Computed values

At the SevenNet-l3i5 (machine-learned potential) level, tetragonal Sr2HfTiO6 [I4/m] shows an E_f of -3.26 eV per atom.

At the PET-OMat-S+D3(BJ) (machine-learned potential) level, spinel Y2MgS4 shows an E_f of -2.03 eV per atom.

According to PET-OMAD-S (machine-learned potential), Ag incorporated on the Li sublattice in hexagonal LiBC [P6_3/mmc] (on 1 of 18 sublattice sites) has an energy of substitution of 2.92 eV.

At the PW91 level, a sheet of ScAsSeTe2 (remark: doubtful) shows an ionization potential of 5.67 eV.

According to RPBE, Al incorporated on the Zn sublattice in tetragonal BeZnO2 [I-42d] (on 1 of 8 sublattice sites) has a calculated widest gap in the density of states around E_F of 2.961 eV and a calculated energy separation between the highest filled and lowest empty states of 0.000 eV.

According to r²SCAN, Ga incorporated on the Al sublattice in rhombohedral Nb2CAl [R-3m] (x_Ga = 25%) has a DOS within ~0.4 eV of E_F of 0.503 states/eV per atom.

At the PBE level, a neutral vacant Co site in cobalt blue (CoAl2O4) (28-site supercell) shows a calculated widest gap in the density of states around E_F of 0.684 eV and a calculated energy separation between the highest filled and lowest empty states of 0.000 eV. Experimentally, CoAl2O4 (Fd-3m) has a band gap of 3.9 eV (powder, nanostructure, diffuse reflectance).

At the SevenNet-0 (machine-learned potential) level, Li8SeS3O16 [P1] shows an incompressibility of 37 GPa.

At the r²SCAN level, trigonal Be2YNbSi2 [P-3m1] shows an E_f of -0.59 eV per atom.

According to MACE-MPA-0 (machine-learned potential), a neutral vacant Se site (site 5 of 7) in monoclinic TiPt3SSe7 [Pm] (vs. pure elements, 24 atoms/cell) (remark: doubtful: it includes the strain energy of another functional's geometry) has a defect formation energy of 1.27 eV.

At the LDA level, a 2D sheet of monoclinic WMoS4 [Cm] (2L) (remark: doubtful) shows an EA of 4.42 eV.

At the r2SCAN+D3(BJ) level, a 2D sheet of monoclinic Mg2SnBr6 [C2/m] (1L nanosheet) shows an ionization potential of 6.54 eV.

According to PBE+U, V substituting for Mo in MoWO6 [P4mm] (1 in 4) (remark: doubtful) has a net spin magnetization integrated over the cell of 0.005 μ_B and a largest atomic spin magnetic moment of 0.000 μ_B.

According to vdW-DF-cx, a (100)-oriented surface of orthorhombic IrPtSi2 [Pmn2_1] (thickness t = 3.5 Å) has a calculated bandgap of 0.00 eV.

According to PBEsol, a (010)-oriented surface of monoclinic NiAl3 [C2/m] (thickness t = 5.6 Å) has an electron work function of 4.40 eV.

At the r²SCAN level, Sn substituting for Sb in GeSb2Te4 [R-3m] (1 in 8) (remark: doubtful: it includes the strain energy of another functional's geometry) shows an energy of substitution of -0.38 eV.

According to vdW-DF, monoclinic SnSi3CGe3 [Cm] has an electron band mass of 0.27 m0.

According to PBE, the (010) surface of WMo [Cmmm] (6.7 Å film) has a surface energy of 3.15 J/m2.

According to PBE, a neutral vacant B site in hexagonal BaZnBO3F [P-6] (28-site supercell) has a net spin magnetization integrated over the cell of 1 μ_B and a largest atomic spin magnetic moment of 0.256 μ_B.

At the PBEsol level, a (0001)-oriented surface of 4H-Ag (thickness t = 7.3 Å) (remark: doubtful: the k-mesh, or the interpolation on it, may be too coarse) shows an electron work function of 4.48 eV. Experimentally, Ag (Fm-3m) has a work function of 4.26 eV (flagged relatively uncertain, photoemission).

At the MACE-MPA-0 (machine-learned potential) level, VCo2NiSi2 [Pmn21] shows a Hill shear modulus of 66.75 GPa and a modulus of elasticity (Hill average) of 179.7 GPa.

According to r²SCAN, the (100) surface of NbAsP [C2/m] (15.8 Å film) has a calculated bandgap of 0.00 eV.

According to PBE, monoclinic Ag2BrI [C2/m] has a volume of 27.2 Å³ per atom.

At the PET-OMat-S (machine-learned potential) level, tetragonal Cs2SnCl6 [I4/mmm] shows a volume of 34.6 Å³ per atom. Measurements on Cs2SnCl6 (Fm-3m) find a volume of 30.77 Å³/atom (diffraction).

According to rSCAN, a (010)-oriented surface of monoclinic Al4P3As [Cm] (thickness t = 7.8 Å) (remark: doubtful: it includes the strain energy of another functional's geometry) has a surface energy of 0.97 J/m2.

According to PBE+D3(BJ), a (11-20)-oriented surface of rhombohedral La2GaAlO6 [R-3] (thickness t = 10.8 Å) has an ionization potential of 6.24 eV.

According to PET-OMAD-S (machine-learned potential), tetragonal In2AlGaSb4 [I-4] has an E_f of -0.09 eV per atom.

According to PW91, a neutral vacant Ge site in tetragonal BaIn2SiGe [I4mm] (vs. pure elements, 25 atoms/cell) (remark: doubtful: it includes the strain energy of another functional's geometry) has a defect formation energy of -0.08 eV.

According to LDA, monoclinic Sb3GaSeS3Te2 [Cm] (remark: doubtful: it includes the strain energy of another functional's geometry) has an excess enthalpy over a mechanical mixture of Cm Sb3GaSe4Te2 and Cm Sb3GaS4Te2 of 12.76 meV atom⁻¹.

At the PET-OMat-S+D3(BJ) (machine-learned potential) level, Pt4SeS7 [P3m1] shows a lowest zone-centre optic mode frequency (negative when imaginary) of 114.7 cm-1.

According to PBE, the (11-20) surface of AlB2-type MgB2 [P6/mmm] (7.7 Å film) has a surface energy of 2.43 J/m2.

At the PET-OMat-S (machine-learned potential) level, Bi incorporated on the Te sublattice (site 1 of 3) in monoclinic PtSeTe [Cm] (on 1 of 9 sublattice sites) shows an energy of substitution of 0.24 eV.